* WMoN2 (space group P3m1), -2% biaxial strain in the (0001) plane: SevenNet-0 (machine-learned potential) volume 10.0 Å³ per atom
* w-BN (space group P63mc), +2.4% biaxial strain in the (0001) plane, other dimensions held: PET-OMAD-S (machine-learned potential) (remark: without LO-TO splitting) highest zone-center phonon frequency 1080 cm⁻¹ [expt.: unstrained BN (hexagonal, AA' stacking, P63/mmc): highest zone-centre phonon 1366 cm⁻¹ (Raman spectroscopy)]
* VNbSe4 (space group Cmmm): MS2 net magnetic moment 0.27 μB per atom
* orthorhombic PdCo3 (space group Pmmm, orthorhombic): GGA-PBEsol density of states within about 0.2 eV of the Fermi level 1.023 states/eV per atom, mean Fermi velocity 2.951 10⁵ m/s, spin polarisation near the Fermi level -72.18 %, largest spin moment on one atom 1.758 μB
* NiAs-type manganese(II) selenide (space group P63/mmc, hexagonal), +1% biaxial strain in the (0001) plane: GGA-PBE volume 19.3 Å³ per atom [expt.: unstrained MnSe (P63mc): volume 24.70 Å³/atom (diffraction)]
* rhombohedral BTO: r²SCAN calculated band gap 2.85 eV [expt.: BaTiO3 (tetragonal, P4mm): band gap 3.2 eV]
* PbBi2Te4, sheet: DFT-LDA ionization potential 5.48 eV
* YSc2InN4 (space group I4/mmm): r²SCAN mean electron effective mass 0.36 electron masses
* MnP-type NiSi (space group Pnma), -2% biaxial strain in the (001) plane: GGA-PBE lattice constant a 5.042 Å, lattice constant b 3.322 Å, lattice constant c 5.727 Å, density 6.009 g/cm³, mean distance to the nearest neighbour 2.273 Å, shortest distance from Ni to its first shell of neighbours 2.273 Å [expt.: NiSi (orthorhombic Pnma): a = 5.178, b = 3.331 Å (Pnma setting, powder XRD, on the paper's own axes); unstrained NiSi (B31 (MnP type), Pnma): density 5.86 g/cm³]
* Pb2SSe, freestanding sheet: r²SCAN (remark: doubtful) hole mass (harmonic mean over directions) 0.141 m_e
* K2OsCl4Br2 (space group Imm2), at 0.5 GPa: GGA-PBEsol net magnetic moment 0.22 μB per atom
* CaTaFe4 (space group F-43m): MACE-MPA-0 (machine-learned potential) volume 14.6 Å³ per atom
* monoclinic MgCd2Se3 (space group P21, monoclinic), -1% uniaxial strain along [010]: HSE03 calculated band gap 2.02 eV
* rhombohedral Sc2LuAlO6 (space group R3, rhombohedral): r²SCAN bulk modulus 195 GPa
* rhombohedral Cd2Sn2SSe3 (space group R3m, rhombohedral), +2% biaxial strain in the (10-10) plane: HSE calculated band gap 0.26 eV
* monoclinic Ti2PdNiSi4 (space group Pm, monoclinic), at 3 GPa: r²SCAN density of states within about 0.2 eV of the Fermi level 0.378 states/eV per atom
* rhombohedral GaNbCS (space group R3m, rhombohedral): PET-OMat-S (machine-learned potential) (remark: without LO-TO splitting) highest zone-center phonon frequency 464 cm⁻¹
* Ba2ZrSnO6 (space group P4/mmm): revPBE formation energy -2.64 eV per atom
* rhombohedral In5AlN6 (space group R3, rhombohedral): MACE-MPA-0 (machine-learned potential) formation energy -0.20 eV per atom
* CoAs (space group Pnma), +1.5% biaxial strain in the (001) plane: SevenNet-l3i5 (machine-learned potential) energy relative to the unstrained cell 3.358 meV/atom, mean in-plane stress, positive in tension 2.675 GPa
* rhombohedral Bi2Sb2Se3STe2 (space group R3m, rhombohedral): HSE calculated band gap 0.81 eV
* tetragonal TaW4GeSi9 (space group I4mm, tetragonal): PET-OMAD-S (machine-learned potential) (remark: without LO-TO splitting) highest zone-center phonon frequency 424 cm⁻¹
* orthorhombic CoNiGeSi (space group Pmm2, orthorhombic), -2% biaxial strain in the (100) plane: r²SCAN mean Fermi velocity 3.180 10⁵ m/s, energy relative to the unstrained cell 4.821 meV/atom, mean in-plane stress, positive in tension -3.178 GPa
* monoclinic AlBN2 (space group Cm, monoclinic), -0.8% biaxial strain in the (100) plane: HSE06@PBE calculated band gap 4.46 eV